{"compound": "thallium copper sulfide (TlCu₂S₂)", "space_group": "I4/mmm", "system": "(001) face", "method": "RPBE", "RPBE E_ads(O₂, molecular) [eV]": -0.10}
{"compound": "intermetallic Cd₇Ga", "space_group": "P6̄m2", "method": "DFT-PBEsol", "mean atomic volume [Å3/atom]": 20.6}
{"compound": "yttrium scandium oxide (YSc₃O₆)", "space_group": "Ia3̄", "system": "yttrium-site germanium", "method": "the study of a defect (r²SCAN, against HSE06's band edges)", "defect formation energy at mid-gap under the most favorable growth conditions [eV]": 0.21}
{"compound": "hafnium aluminum germanide (HfAl₂Ge)", "space_group": "I4/mmm", "system": "(112) face", "method": "the study of adsorption in BEEF-vdW (on RPBE's structures)", "σ_BEEF-vdW(ΔE_ads(O)) [eV]": 0.40}
{"compound": "beta-cadmium diphosphide", "space_group": "P4₃2₁2", "method": "HSEsol", "calculated band gap [eV]": 2.08, "lab value": "band gap 2.02 eV (single crystal, 293 K)"}
{"compound": "As1 Ba4 Bi1 O1", "space_group": "I4mm", "system": "(110) face", "method": "the study of adsorption in HSE06 (starting from r²SCAN+rVV10's structures)", "CO adsorption energy (HSE06) [eV]": -1.15}
{"compound": "ordered Sn₀.₇₅Ge₀.₂₅O₂", "space_group": "Immm", "system": "nickel at an interstitial site", "method": "the study of a defect (r²SCAN, against HSE06's band edges)", "defect formation energy at mid-gap under the most favorable growth conditions [eV]": -0.17, "interstitial formation energy at mid-gap (elemental reference) [eV]": -0.28}
{"compound": "RbMoSbO6", "space_group": "Ima2", "method": "DFT-HSE06", "formation energy per atom [eV per atom]": -1.79}
{"compound": "indium tin telluride (In₂SnTe)", "space_group": "I4̄2d", "method": "DFT-HSE06", "formation energy per atom [eV per atom]": -0.21}
{"compound": "K2UTeO7", "space_group": "P21/c", "method": "r²SCAN+rVV10", "mean atomic volume [Å3/atom]": 15.3}
{"compound": "intermetallic Ni₅Rh₆", "space_group": "P1̄", "system": "double counting: fixed, kelvin: 600", "method": "r²SCAN+DMFT at 600 K with a fixed double counting, paramagnetic", "paramagnetic DMFT band gap [eV]": 0.0, "DMFT mass enhancement": 1.50}
{"compound": "ZrBr", "space_group": "Fm-3m", "system": "no spin", "method": "DFT-r2SCAN", "formation energy per atom [eV per atom]": 0.05}